How well do first-principles methods describe C10H16CoO10 (P-1)?

Volume: calculated: r2SCAN+U+rVV10 8.42 Å³/atom | lab: 8.99 Å³/atom (293 K, diffraction)